Simulation summary

- monoclinic GaAl4B3N8 (Cm, no. 8), neutral point defect V(Al) (site 3 of 4), 48-atom simulation cell, with respect to the elemental phases: PET-OMat-S (machine-learned potential) defect formation enthalpy ΔH_f 8.23 eV
- monoclinic Na4GaI5 (C2/m, no. 12), (100) slab, 13.1-Å-thick slab: N12 EA 2.03 eV
- MnNiSn (F-43m): DFT (r2SCAN) E_form -0.21 eV/atom
- quadruple perovskite CaCu3Mn4O12: DFT-PBEsol density of states N(E) averaged over approximately E_F ± 0.4 eV 0.190 states/eV per atom, spin polarization near the Fermi level -3.14 %, largest local spin magnetic moment μ_spin 2.279 Bohr magnetons
- tetragonal BeSnSb2 (I-42d, no. 122): WC (remark: doubtful: it includes the strain energy of another functional's geometry) E_form 0.02 eV/atom
- monoclinic HfTiSi2O8 (Cm, no. 8), neutral point defect V(O) (site 3 of 8), supercell size: 36 atoms: hybrid DFT (HSE06) (remark: doubtful) computed largest spacing between adjacent energy levels near the Fermi level 2.041 eV
- Ta2WCu (P4/mmm): DFT-PBEsol elastic constant C13 163.4 GPa, elastic constant C33 310.7 GPa, elastic constant C44 69.21 GPa, Poisson's ratio (Voigt–Reuss–Hill average) 0.355, speed of sound (longitudinal, polycrystalline) 4.451 km/s, transverse sound velocity v_t of the polycrystalline aggregate 2.109 km/s
- tetragonal Sr2Cu4AlGe3 (P-4m2, no. 115), neutral point defect V(Ge) (4-fold site), supercell size: 30 atoms: r²SCAN+SOC density of states N(E) averaged over approximately E_F ± 0.4 eV 0.445 states/eV per atom
- cubic MgZrPtPd (F-43m, no. 216), (110) slab, 9.2-Å-thick slab: r²SCAN+D3(BJ)+SOC (remark: doubtful) density of states N(E) averaged over approximately E_F ± 0.2 eV 0.593 states/eV per atom
- β-TeO3: GW (G0W0@r²SCAN) computed largest spacing between adjacent energy levels near the Fermi level 3.357 eV, computed ε(lowest unoccupied) − ε(highest occupied) 3.357 eV; vs lab value: band gap 3.25 eV (VF3-type rhombohedral (phase I, beta-TeO3), powder)
- rock-salt SnSe (Fm-3m, no. 225): DFT-PBEsol lattice parameter a 5.945 Å, mass per unit volume 6.248 g/cc, mean nearest-neighbour (NN) spacing 2.973 Å, shortest interatomic distance d_min 2.973 Å; vs lab value: a = 6.02 Å (cF8); SnSe (Pnma): density 6.179 g/cm³ (273 K)
- monoclinic CoPt2Ni3 (Cm, no. 8), (010) slab, 6.6-Å-thick slab: hybrid DFT (HSE06) (remark: doubtful: it includes the strain energy of another functional's geometry) surface energy γ 1.91 J m⁻²
- monoclinic SnGe3 (C2, no. 5), neutral point defect V(Ge) (site 5 of 5), Sn-rich limit, 36-atom supercell: PET-OMat-S (machine-learned potential) defect formation enthalpy ΔH_f 1.76 eV
- InGaSe2 (P3m1): rev-vdW-DF2 computed largest spacing between adjacent energy levels near the Fermi level 0.213 eV, computed ε(lowest unoccupied) − ε(highest occupied) 0.213 eV
- tetragonal CaCl2 (P42/mnm, no. 136), (101) slab, 3.5-Å-thick slab: DFT-PBEsol ionization energy 6.68 eV
- monoclinic Sc4ZnS2 (P21/m, no. 11), point defect P(S), 1 out of 8: DFT (r2SCAN) density of states N(E) averaged over approximately E_F ± 0.4 eV 0.597 states/eV per atom
- tetragonal Nb2Pd9Sb (P4/mmm, no. 123), neutral point defect V(Pd) (site 2 of 4), supercell size: 24 atoms: DFT (LDA) density of states N(E) averaged over approximately E_F ± 0.4 eV 0.737 states/eV per atom
- cubic Fe13Ge3 (Pm-3m, no. 221), point defect Pd(Fe) (site 4 of 4), 3.85% Pd doping: DFT-PBEsol density of states N(E) averaged over approximately E_F ± 0.4 eV 0.869 states/eV per atom, spin polarization near the Fermi level -4.27 %, cell spin magnetic moment 49.26 Bohr magnetons, largest local spin magnetic moment μ_spin 2.535 Bohr magnetons
- Sr2RuRhSi2 (P-4m2), neutral Si vacancy, 24-atom cell: DFT-PBEsol density of states N(E) averaged over approximately E_F ± 0.4 eV 0.547 states/eV per atom
- monoclinic Si3CN4 (Pm, no. 6): vdW-DF3-opt1 (remark: doubtful: it includes the strain energy of another functional's geometry) excess enthalpy over a mechanical mixture of Pnnm CN and Pnnm SiN 172.2 meV per atom
- ZrCu3 (P63/mmc), (0001) surface, 4.2 Å film: WC WF 4.04 eV
- NbCu2 (I4/mmm), (100) surface, 5.4 Å film: DFT (r2SCAN) density of states N(E) averaged over approximately E_F ± 0.2 eV 1.266 states/eV per atom
- cubic KVCl6 (F-43m, no. 216), neutral point defect Vac(Cl), supercell size: 32 atoms: HSE12s cell spin magnetic moment 1 Bohr magnetons, largest local spin magnetic moment μ_spin 1.075 Bohr magnetons
- FeSi-type PtAl: DFT (LDA) computed band gap 0.00 eV; vs lab value: band gap 0 eV (a metal, no gap)
- trigonal TiNb3C2As2 (P3m1, no. 156), point defect Zr(Ti), 1 out of 4: EV93 density of states N(E) averaged over approximately E_F ± 0.4 eV 0.311 states/eV per atom
- tetragonal PtF4 (I41md, no. 109): HSEsol volume 12.8 Å^3/atom; vs lab value: PtF4 (Fdd2): volume 12.71 Å³/atom (293 K, diffraction)
- tetragonal CrIr2Zn (P4/mmm, no. 123): hybrid DFT (HSE06) density of states N(E) averaged over approximately E_F ± 0.2 eV 0.473 states/eV per atom, ⟨v_F⟩ 6.575 10⁵ m/s
- monoclinic Ge4SSe3 (P21/m, no. 11), neutral point defect S(Se) (site 2 of 3), supercell size: 32 atoms: r²SCAN+rVV10 average outward displacement of the defect's nearest neighbors -0.071 Å, maximum atomic displacement in the host lattice 0.077 Å
- ScPd9Ag2 (P4/mmm), neutral Ag-on-Pd antisite (site 1 of 4), 24-atom cell: DFT (r2SCAN) average outward displacement of the defect's nearest neighbors 0.000 Å, maximum atomic displacement in the host lattice 0.005 Å
- tetragonal K2MnCl4Br2 (I4/mmm, no. 139), point defect Re(Mn), 1 out of 4: GW (G0W0@r²SCAN) computed ε(lowest unoccupied) − ε(highest occupied) 2.216 eV
- Bi2LaAlO6 (R3): hybrid DFT (HSE06) computed band gap 4.03 eV
- cubic MgO2, point defect Y(Mg), 1 out of 16: DFT-PBEsol cell spin magnetic moment 1 Bohr magnetons, largest local spin magnetic moment μ_spin 0.068 Bohr magnetons